## titanium arsenide (P-6m2)
PBEsol results
density of states within about 0.2 eV of the Fermi level: 0.707 states/eV per atom
mean Fermi velocity: 2.654 10⁵ m/s
spin polarisation near the Fermi level: -14.98 %
largest spin moment on one atom: 0.523 μB

## zincblende indium(III) nitride, +1.6% biaxial strain in the (001) plane
vdW-DF2 results
energy relative to the unstrained cell: 3.047 meV/atom
mean in-plane stress, positive in tension: 1.845 GPa

## MoRu2Si (P4/mmm)
r2SCAN results
volume: 13 Å³/atom

## mercuric telluride (F-43m)
PBEsol results
volume: 34 Å³/atom
experiment: volume = 33.50 Å³/atom (diffraction)

## V3Cr2W7 (Immm), +1.2% biaxial strain in the (100) plane
r²SCAN+SOC results
density of states within about 0.4 eV of the Fermi level: 0.504 states/eV per atom

## Nb2MoCo (P4/mmm), +1.2% uniaxial strain along [001]
PBEsol results
remark: without LO-TO splitting
highest zone-center phonon: 239 cm-1

## ordered SnSb0.5As2.5 (Fmm2)
r2SCAN results
volume: 24 Å³/atom

## LiCd2InSe4 (I-42m)
PBEsol results
hole mass (harmonic mean over directions): 0.303 m_e
shear modulus (Hill average): 14.18 GPa
Young's modulus (Hill average): 38.12 GPa
elastic constant C11: 50.88 GPa
elastic constant C12: 34.34 GPa
elastic constant C13: 35.94 GPa

## Zn3Se2Te (Imm2)
WC results
formation energy: -0.5 eV/atom

## CaAgAsO4 (I-4)
AM05 results
hole mass (harmonic mean over directions): 4.665 m_e

## CaRuCuSi2 (I-4m2)
HSE06 results
elastic constant C33: 187.8 GPa
elastic constant C44: 77.47 GPa
Poisson's ratio (Hill average): 0.260
longitudinal speed of sound in a polycrystal: 6.230 km/s
transverse speed of sound in a polycrystal: 3.550 km/s
elastic Debye temperature: 463.1 K

## Cd4MgSeTe4 (R3m)
r2SCAN results
calculated band gap: 1.0 eV

## Ba2Ag2Bi2SeS5 (Pm)
MACE-MPA-0+D3(BJ) (machine-learned potential) results
volume: 26 Å³/atom

## Cs2SrCl4 (I4/mmm), on the lattice of Cs2CaCl4
r2SCAN results
mean distance to the nearest neighbour: 2.917 Å
mean distance from the Sr site to its 6 nearest neighbours: 2.744 Å

## LaLu4AgS8 (R3m)
HSE06 results
calculated smallest direct gap: 2.992 eV
hole mass (harmonic mean over directions): 0.914 m_e

## CdZn2S2Se (R3m)
r2SCAN results
lattice constant a: 3.954 Å
lattice constant c: 29.76 Å
density: 4.776 g/cm³
mean distance to the nearest neighbour: 2.402 Å

## Pd5Ni (P4/mmm)
MACE-MPA-0 (machine-learned potential) results
shear modulus (Hill average): 55.02 GPa
Young's modulus (Hill average): 147.4 GPa
elastic constant C11: 240.1 GPa
elastic constant C12: 79.74 GPa
elastic constant C13: 135.4 GPa
elastic constant C33: 192.8 GPa

## wurtzite AlP (P63mc), at 0.5 GPa
PBEsol+D3 results
calculated band gap: 1.8 eV
experiment: AlP (zincblende, F-43m) at ambient pressure: band gap = 2.41 eV (300 K, indirect)

## GaBNAs (P-6m2), -0.5% biaxial strain in the (0001) plane
LDA results
remark: doubtful: the gap is so narrow that the bands may be crossed or inverted
calculated smallest direct gap: 0.283 eV

## CoCu3 (R-3m), on the lattice of CoPt3
r2SCAN results
mean distance to the nearest neighbour: 2.726 Å
mean distance from the Cu site to its 12 nearest neighbours: 2.735 Å

## As2SSe2 (R-3m), -1.5% biaxial strain in the (0001) plane
HSE06+D3(BJ) results
volume: 20 Å³/atom

## La2InSn3Al4 (Amm2), on the lattice of La2InGa3Al4
PBEsol results
density of states within about 0.2 eV of the Fermi level: 0.470 states/eV per atom

## Zn5S3SeTe (R3m), +1.5% biaxial strain in the (10-10) plane
PET-OMat-S (machine-learned potential) results
energy relative to the unstrained cell: 3.451 meV/atom
mean in-plane stress, positive in tension: 1.590 GPa

## Cu2CoCrO4 (C2/m), +1.2% biaxial strain in the (001) plane
HSE06 results
magnetic moment: 0.0 μB/atom